When CaF2 (space group Pnma) is calculated with LDA+U, the calculated widest gap in the density of states around EF is 7.988 eV and the calculated occupied-unoccupied gap is 7.988 eV. Experimentally, CaF2 (fluorite, Fm-3m) has a band gap of 12.2 eV (low temperature). When the point defect Ti(Sb) in F2 Fe1 O2 Sb1 (space group C2/c) (1/6 substitution) is calculated with r2SCAN meta-GGA, the calculated widest gap in the density of states around EF is 1.476 eV and the calculated occupied-unoccupied gap is 0.000 eV. When the point defect Ge(As) in As1 O6 Sr2 Y1 (space group R-3) (1/4 substitution) is calculated with AK13, the calculated widest gap in the density of states around EF is 4.456 eV and the calculated occupied-unoccupied gap is 0.000 eV. We ran HSE06 hybrid DFT on In2 P1 Sb1 (space group Pm) and found that its calculated widest gap in the density of states around EF is 0.307 eV and its calculated occupied-unoccupied gap is 0.307 eV. When the point defect P(Se) (site 3 of 3) in Ga4 S1 Se3 (space group Pmc2_1) (1/12 substitution) is calculated with r2SCAN+D3(BJ), the calculated widest gap in the density of states around EF is 1.129 eV and the calculated occupied-unoccupied gap is 0.000 eV. We ran B3PW91 on the point defect P(Se) (site 3 of 3) in Hf3 S7 Se3 Sn2 (space group P3m1) (1/9 substitution) (remark: doubtful) and found that its calculated widest gap in the density of states around EF is 0.600 eV. We ran HSE06+D3(BJ) on Si substituting for Te in Sb2Se2Te (space group R-3m) (1 in 7) (remark: doubtful: the k-mesh, or the interpolation on it, may be too coarse) and found that its calculated widest gap in the density of states around EF is 0.457 eV. We ran TASK on the neutral point defect H(i) in Ag2 Bi1 Br6 Na1 (space group R3) (periodic cell with 30 atoms) and found that its calculated widest gap in the density of states around EF is 3.033 eV and its calculated occupied-unoccupied gap is 0.000 eV. We ran rVV10 on Se substituting for S (site 2 of 3) in SnGeS3 (space group P21/c) (1 in 24) and found that its calculated widest gap in the density of states around EF is 1.147 eV and its calculated occupied-unoccupied gap is 1.147 eV. In experiments on undoped SnGeS3 (P21/c), the band gap is 2.23 eV. We ran HSE06 hybrid DFT on the point defect Pb(Sn) in wurtzite-stannite copper zinc tin sulfide (1/4 substitution) and found that its calculated widest gap in the density of states around EF is 0.695 eV and its calculated occupied-unoccupied gap is 0.608 eV. We ran r2SCAN50 on the neutral point defect B(S) (site 1 of 3) in Ag2 B1 S4 Sb1 (space group Pmn2_1) (periodic cell with 32 atoms) (remark: doubtful) and found that its calculated widest gap in the density of states around EF is 2.869 eV. We ran HSE12s on β-molybdenum disilicide (space group P6_222) and found that its calculated widest gap in the density of states around EF is 0.506 eV and its calculated occupied-unoccupied gap is 0.506 eV. We ran HSE12 on the point defect Se(Br) in As7 Br1 Cu1 P1 S7 (space group P2_1/c) (1/4 substitution) and found that its calculated widest gap in the density of states around EF is 1.776 eV, its net spin magnetisation per cell is 1 Bohr magnetons and its maximum local spin moment is 0.193 Bohr magnetons. We ran r2SCAN+D3(BJ)-ATM on the point defect Cd(Ga) in Ag2 B1 Ga1 O4 (space group I-4) (1/5 substitution) and found that its calculated widest gap in the density of states around EF is 0.734 eV and its calculated occupied-unoccupied gap is 0.000 eV. When the point defect Sn(Al) (site 2 of 2) in Al3 As7 Ga4 (space group P1) (1/6 substitution) is calculated with DFT-LDA, the calculated widest gap in the density of states around EF is 0.560 eV and the calculated occupied-unoccupied gap is 0.000 eV. When Sr5O4 (space group I4/m) is calculated with HISS, the calculated widest gap in the density of states around EF is 3.164 eV and the calculated occupied-unoccupied gap is 0.711 eV.